DFT results

When BN in F-43m is calculated with r2SCAN+rVV10, the calculated lowest direct bandgap is 9.503 eV. Measurements on BN (hexagonal layered, P63/mmc) find a smallest direct gap of 6.36 eV (film, 300 K, photocurrent excitation spectroscopy).
When Ni4Mg3Si3 in Pm (on the lattice of Ni4Cd3Si3) is calculated with DFT-LDA, the mean density of states in a window of roughly ±0.2 eV centred on EF is 0.272 states/eV per atom.
We ran DFT-LDA on TiCrAlC in P63mc and found that its mean density of states in a window of roughly ±0.4 eV centred on EF is 0.543 states/eV per atom.
When Zr2Ge2PBr in P4mm is calculated with DFT (PBE), the ΔEf is -0.78 eV/atom.
We ran EAM (force field) on Ti2CuAl in P4/mmm (+0.5% biaxial strain parallel to (001)) and found that its strain-induced change in total energy is 0.093 meV/atom and its average of the two in-plane principal stresses (tension taken as positive) is 0.182 GPa.
When HfTa2Nb4N7 in Cm (+1% biaxial strain parallel to (001)) is calculated with DFT (PBE), the atomic volume is 11.1 Å^3/atom.
We ran DFT (PBEsol) on Fe2CoNi in P4/mmm and found that its unit-cell parameter a is 2.875 Å, its c is 5.307 Å, its volumetric mass density is 8.681 g/cm3, its mean distance to the closest neighbouring atom is 2.426 Å, its d_min(Co–first shell) is 2.425 Å and its longest Co bond length in the first coordination shell is 2.875 Å.
We ran PBE+D3(BJ) on ordered Hg0.5Zn0.5S in P3m1 (remark: without LO-TO splitting) and found that its highest phonon wavenumber at q = 0 (without LO–TO splitting) is 325 cm⁻¹.
When TaW2N3 in Cm is calculated with DFT (PBE) (remark: doubtful: it includes the strain energy of another functional's geometry), the ΔEf is -0.44 eV/atom.
We ran DFT (PBEsol) on NaAlTe2 in I4/mcm and found that its bulk elastic modulus is 26 GPa.
When Ag3MnI6O18 in P-1 is calculated with DFT (r2SCAN), the calculated band gap on the k-point mesh, which may exceed the true gap (0 if below 0.1 eV) is 0.90 eV.
We ran DFT-LDA on Ac2ZnHg in Fm-3m and found that its ΔEf is -0.38 eV/atom.